## HfPd5Zn [P4/mmm]
HSE06 results
C33: 169.4 GPa
C44: 74.14 GPa
Voigt-Reuss-Hill Poisson ratio ν_VRH: 0.331
polycrystalline longitudinal sound velocity: 4.397 km/s
aggregate shear-wave velocity VS: 2.211 km/s
elastic Debye temperature θD: 292.0 K

## ZrS2 [P63mc], -4.5% biaxial strain in the (0001) plane, other dimensions held
rev-vdW-DF2 results
lowest Γ-point phonon frequency excluding acoustic modes (imaginary reported as negative): 27.14 cm^-1

## Cl4CuLi3 [I-42m]
HSE06 results
calculated smallest direct gap: 4.608 eV

## AlCu2Mo [P63/mmc]
PBEsol+SOC results
N(E) within ~0.2 eV of EF: 0.846 states/eV per atom
maximum atom-resolved spin moment: 0.739 μ_B
maximum on-site orbital magnetic moment (absolute value): 0.028 μ_B

## BaLa3Zn2 [P4mm]
r2SCAN results
bulk elastic modulus: 28 GPa

## Ge2Mg3O8Zn [P-3m1]
PBEsol results
remark: doubtful
orientationally averaged effective hole mass (harmonic average): 1.477 m_e

## Hf2HgTi [P4/mmm], at the lattice parameters of MgHf2Ti
HSE06 results
remark: without LO-TO splitting
highest phonon wavenumber at q = 0 (without LO–TO splitting): 220 cm^-1

## CuSr2Zn [Amm2], at the lattice parameters of Sr2IrZn
r2SCAN results
N(E) within ~0.2 eV of EF: 0.626 states/eV per atom
average electron speed at the Fermi level: 4.428 10⁵ m/s
polarization-averaged intraband plasma energy: 4.133 eV
direction-averaged ρλ: 17.60 10⁻¹⁶ Ω m²

## Pd5Se2Sn [I4/mmm], biaxial ε∥ = -1.5%, (001) plane
r²SCAN+D3(BJ) results
lowest Γ-point phonon frequency excluding acoustic modes (imaginary reported as negative): 65.69 cm^-1

## La2Mn2O3Te2 [I4/mmm], -2.4% biaxial strain in the (100) plane
PBEsol+DMFT results
calculated bandgap: 2.45 eV

## AlIn3P4 [I-42m], at the lattice parameters of In3AlAs4
HSE06 results
calculated smallest direct gap: 1.299 eV
experimental value: AlIn3P4 (alloy, P63mc): band gap = 2.05 eV (nanostructure, 300 K, cathodoluminescence)

## AgCuGa4 [P4/mmm]
r2SCAN results
atomic volume: 17.4 Å³ per atom

## BiSbZr2 [R3m], -2.25% strain along the [0001] axis, no transverse cell relaxation
PET-MAD-S 1.6 (machine-learned potential) results
remark: without LO-TO splitting
highest phonon wavenumber at q = 0 (without LO–TO splitting): 217 cm^-1

## AgCu4Rh [F-43m]
PBEsol results
polarization-averaged intraband plasma energy: 4.942 eV
direction-averaged ρλ: 10.99 10⁻¹⁶ Ω m²
Voigt-Reuss-Hill Poisson ratio ν_VRH: 0.330
polycrystalline longitudinal sound velocity: 5.047 km/s
aggregate shear-wave velocity VS: 2.545 km/s
elastic Debye temperature θD: 365.1 K

## Lu2O7TaY [Cmcm]
r2SCAN results
atomic volume: 12.8 Å³ per atom

## Br5CaITh [P1]
HSE06+D3(BJ) results
G_Hill: 9.65 GPa
Hill-averaged Young's modulus: 24.61 GPa
ω_max(Γ) of the simulation cell: 222.1 cm^-1
E_mix (ref. CaThI6 and CaThBr6, both C2/m): 1.848 meV/atom
Voigt-Reuss-Hill Poisson ratio ν_VRH: 0.275